| Formula | Space group | experiment | Functional | Volume [Å³/atom] |
|---|---|---|---|---|
| BaPdCuGa2 | P4/nmm | - | r2SCAN | 21.2 |
| LaNiRuAl2 | P4/nmm | - | PBEsol | 17.9 |
| PbSi2Ge3 | C2221 | - | rVV10 | 25.9 |
| Al3GaS4I4 | Cm | - | HSE06+D3(BJ) | 28.1 |
| KNa2YBrCl5 | P1 | - | r2SCAN | 28.8 |
| HgAlGa3Sb4Te | Pm | - | HSE06 | 30.1 |
| CaMg5Ga2 | Immm | - | r2SCAN | 22.9 |
| Ba2NiP | R3m | - | PET-OMat-S (machine-learned potential) | 32.9 |
| PtAuMg2 | R-3m | - | PBEsol | 16.8 |
| Ta3Mo5 | Im-3m | - | PET-OMat-S (machine-learned potential) | 16.6 |
| Al4NPAs2 | I-42m | - | GFN1-xTB (tight binding) | 18.7 |
| ZrSnO4 | I-4m2 | - | PET-MAD-S 1.6+D3(BJ) (machine-learned potential) | 14.0 |
| PuS | Fm-3m | volume 21.27 Å³/atom (diffraction) | rMS-RPBEl | 21.7 |
| lead(IV) sulfide | Pa-3 | - | SevenNet-0 (machine-learned potential) | 28.3 |
| LiNbO3-type magnesium titanate | - | MgTiO3 (R-3): volume 10.25 Å³/atom (diffraction) | SevenNet-0+D3(BJ) (machine-learned potential) | 10.3 |
| cubic perovskite cesium cadmium chloride | - | volume 28.12 Å³/atom (diffraction) | PBEsol | 28.1 |
| ZrCo2As2 | P4/nmm | - | PBEsol | 14.3 |
| Li3CuAgO4 | Cm | - | MACE-MPA-0 (machine-learned potential) | 11.0 |
| Ag4Te3SeS2 | Cm | - | PET-OMat-S (machine-learned potential) | 26.9 |
| RuPb8 | P-62m | - | rev-vdW-DF2 | 30.2 |
| Bi3AsS3 | P21/m | - | r2SCAN | 28.1 |
| CoAsS | Pca21 | volume 14.51 Å³/atom (diffraction) | r2SCAN | 14.3 |
| CuAlTe2 | I-42d | - | HSE06 | 27.7 |
| Y3Bi2S | P-3m1 | - | PBEsol | 26.7 |
| Ta5Mo2 | I4/mmm | - | r2SCAN | 17.2 |
| VTaC2 | C2/m | - | r2SCAN | 10.1 |
| Ru3Rh3Co | R3m | - | r2SCAN | 13.3 |
| Cu2InAlS3Se | P1 | - | HSE06 | 20.8 |
| Ti3NbCo8Al4 | Pm-3m | - | PBEsol | 12.2 |
| VTlF2 | R-3m | - | r2SCAN | 19.5 |
| Fe4PtNi3 | R3m | - | r2SCAN | 12.1 |
| Nb3S | Pm-3n | - | SevenNet-l3i5 (machine-learned potential) | 16.5 |